First-principles data

Mg2CdHgZn2Te6 in #3, -1.2% biaxial strain parallel to (001)
functional: TPSSh
computed min. direct gap: 1.141 eV

Rb2KInBr4 in #10, +1% axial strain in the [001] direction
functional: WC
computed min. direct gap: 3.126 eV

Li2AlGaI8 in #5, -1.5% axial strain in the [001] direction
functional: MVS
computed min. direct gap: 3.713 eV

AlBPSb in #156
functional: PBEsol+SOC
computed min. direct gap: 1.009 eV

CsRbLi2BrCl3 in Cm
functional: r2SCAN+rVV10
computed min. direct gap: 5.082 eV

ordered In0.125Al0.875N in #156
functional: PBEsol
computed min. direct gap: 1.444 eV

HfSSe in #156, (0001) biaxial strain, ε_∥ = -4.5%, ε_⊥ = 0
functional: evGW@r2SCAN
computed min. direct gap: 2.233 eV

B3 BeTe, [110]–[001] shear strain: +1.5%
functional: LDA
computed min. direct gap: 3.414 eV
experiment: unstrained BeTe (F-43m): smallest direct gap 4.1 eV (298 K)

3R-WS2, +2.4% axial strain in the [1-100] direction
functional: rev-vdW-DF2
computed min. direct gap: 1.734 eV
experiment: unstrained WS2 (3R, R3m): smallest direct gap 2.06 eV (77 K, A exciton transition energy, exciton binding not added)

CsIn4I5 in #87
functional: rev-vdW-DF2
computed min. direct gap: 1.900 eV

CdZnS2 in P3m1, -1% biaxial strain in the (0001) plane
functional: DD-PBE0
computed min. direct gap: 2.491 eV

YZnAsO in #166
functional: HSE06
computed min. direct gap: 1.515 eV
experiment: YZnAsO (P4/nmm): band gap 1.9 eV (optical)

MgCdO2 in R3m
functional: LDA
computed min. direct gap: 0.689 eV

Cs2AlF5 in #123
functional: DSH
computed min. direct gap: 12.00 eV

Sr2PdSe in R-3m, on the lattice of Ba2PdSe
functional: r2SCANh
computed min. direct gap: 1.310 eV

Rb2KAu3Bi2 in #166, under an applied pressure of 2 GPa
functional: TASK
computed min. direct gap: 1.519 eV

Cu2ZnGeSeSTe2 in #8
functional: HSE06
remark: doubtful
computed min. direct gap: 0.579 eV

Ba3S2Se in #164, using the Pb3S2Se cell parameters
functional: B3LYP
computed min. direct gap: 3.010 eV

ordered Ga0.2Al0.8P in #82
functional: PBEsol+D3(BJ)
computed min. direct gap: 1.938 eV

B3AlP3As in #25
functional: HSE06
computed min. direct gap: 0.732 eV

CuHg2InSe4 in #82, (001) biaxial strain, ε_∥ = +1%, ε_⊥ = 0
functional: HSE06
computed min. direct gap: 0.246 eV
strain energy: 1.951 meV atom⁻¹
direction-averaged in-plane stress σ_ip (positive for tension): 1.131 GPa

LaPbSbO6 in #149, under an applied pressure of 5 GPa
functional: DD-r2SCANH
computed min. direct gap: 4.988 eV

GaAl3BAs5 in #160
functional: MVS
computed min. direct gap: 0.857 eV

ZrGeO4 in #65, -1.5% biaxial strain parallel to (001)
functional: HSE06
computed min. direct gap: 3.142 eV